First-principles data

According to PET-OMat-S (machine-learned potential), NbScO4 (space group P-4m2) (at 12 GPa) has a volume of 10.3 Å^3/atom.
According to PBE, TaYO4 (space group P2_1/c) has a volume of 12.7 Å^3/atom. When TaYO4 (P2/c) is measured, the volume is 12.22 Å³/atom (diffraction).
According to PBEsol, NiFe2B (space group I-4) (+1.5% biaxial strain in the (001) plane) has a volume of 9.3 Å^3/atom.
According to rVV10, ordered W0.5Mo0.5S3 (space group Amm2) has a volume of 22.9 Å^3/atom.